When ordered Zn2Sn0.5Si0.5O4 in No. 82 is calculated with rigid-ion Morse (force field), the lowest zone-center optical phonon frequency (negative if imaginary) is 95.33 cm-1.

When MgZnSSe in Pmm2 (+1% uniaxial strain along [001]) is calculated with PBEsol+SOC, the direction-averaged hole mass mh (harmonic mean) is 0.409 m₀.

We ran PBE+D3(BJ) on LaScTe3 in P3m1 (remark: doubtful) and found that its direction-averaged hole mass mh (harmonic mean) is 0.842 m₀.

When rutile-type CoF2 (on the lattice of MnF2) is calculated with mBJ, the largest local spin magnetic moment μ_spin is 2.864 Bohr magnetons. Measurements on unstrained CoF2 (rutile, P42/mnm) find an ordered moment of 2.57 μB (powder, for Co, neutron diffraction).

We ran GW (G0W0 from PBE) on 1T-HfS2 in P-3m1 and found that its computed minimum direct band gap is 2.670 eV.

When ZrMoO2 in No. 174 is calculated with DFT (r2SCAN) (remark: doubtful: it includes the strain energy of another functional's geometry), the enthalpy of formation is -1.83 eV/atom.

We ran DFT (LDA) on α-GeTe (+1% uniaxial strain along [11-20]) (remark: without LO-TO splitting) and found that its highest Γ-point phonon frequency is 133 cm-1. As measured, unstrained GeTe (rhombohedral ferroelectric, R3m) has a highest zone-centre phonon of 127 cm⁻¹ (Raman scattering).

When ordered W0.5Mo0.5As0.5P0.5 in No. 25 (+1.5% uniaxial strain along [010]) is calculated with PET-OMat-S (machine-learned potential), the elastic strain energy is 3.446 meV per atom and the uniaxial stress σ (positive in tension) is 4.255 GPa.

We ran PBE+U on Gd5Sn2Ge2 in No. 64 and found that its atomic volume is 27.5 Å³/atom.

We ran DFT-PBE on BaRu2P2 in No. 139 and found that its density of states N(E) averaged over approximately EF ± 0.2 eV is 0.323 states/eV per atom.

We ran rev-vdW-DF2 on MoS2 in No. 205 (at 1.5 GPa) and found that its atomic volume is 17.1 Å³/atom. As measured, MoS2 (R3m) at ambient pressure has a volume of 17.73 Å³/atom (diffraction).

We ran DFT-PBE on Ta2NbCN2 in No. 8 (Cm order with 67% unlike pairs) and found that its density of states N(E) averaged over approximately EF ± 0.4 eV is 0.239 states/eV per atom and its total energy with respect to the Pm-ordered phase is 4.428 meV per atom.

We ran DFT-PBE on YSc2N3 in No. 164 and found that its a-axis length is 3.291 Å, its unit-cell parameter c is 8.052 Å, its crystallographic density Dx is 4.857 g/cm3, its ⟨dNN⟩ is 2.311 Å, its shortest bond length from Y to its first coordination sphere is 2.388 Å and its longest center-to-vertex distance in the Y coordination polyhedron is 2.388 Å.

We ran MACE-MPA-0 (machine-learned potential) on ordered W0.125Mo0.875N in No. 156 (+0.5% biaxial strain in the (0001) plane) and found that its atomic volume is 10.0 Å³/atom.

We ran LDA (VWN) on CuAu-ordered CuInTe2 in No. 115 (at 2 GPa) and found that its computed E_gap is 0.00 eV. In experiments on CuInTe2 (I-42d) at ambient pressure, the band gap is 0.98 eV.

We ran DFT-PBEsol on Ba2LaTaO6 in No. 25 (at 8 GPa) and found that its longest center-to-vertex distance in the La coordination polyhedron is 2.366 Å and its change in cell volume is -11.00 %.

When RuFeGa2 in No. 123 (at 6 GPa) is calculated with PET-OMat-S (machine-learned potential), the atomic volume is 12.8 Å³/atom.

When ordered Hf2WSi0.5Ge0.5O8 in No. 115 is calculated with DFT-PBEsol, the atomic volume is 11.9 Å³/atom.

We ran DFT (r2SCAN) on ordered PtSi0.75Ge0.25 in No. 6 (+3% biaxial strain in the (001) plane, other dimensions held) and found that its density of states N(E) averaged over approximately EF ± 0.2 eV is 0.249 states/eV per atom, its elastic strain energy is 30.27 meV per atom and its mean biaxial stress (tension positive) is 9.648 GPa.

We ran DFT (LDA) on TiMoSi4 in Amm2 and found that its density of states N(E) averaged over approximately EF ± 0.2 eV is 0.609 states/eV per atom.

When MnTe in No. 194 (-1% uniaxial strain along [11-20]) is calculated with DFT (LDA) (remark: not the ground state), the magnetic moment per atom is 1.69 μB/atom.

When NbZr2TiO8 in No. 82 is calculated with SevenNet-0 (machine-learned potential), the C11 is -66.54 GPa, the C12 is 458.7 GPa, the C13 is 76.80 GPa, the C33 is 224.5 GPa and the C44 is 16.51 GPa.

When HfAgGe in No. 139 is calculated with DFT (LDA) (remark: doubtful: it includes the strain energy of another functional's geometry), the enthalpy of formation is -0.46 eV/atom.

When LaLuAl2O6 in No. 164 (+2.25% biaxial strain in the (11-20) plane, other dimensions held) is calculated with DFT (r2SCAN), the CBM effective mass is 0.39 m₀.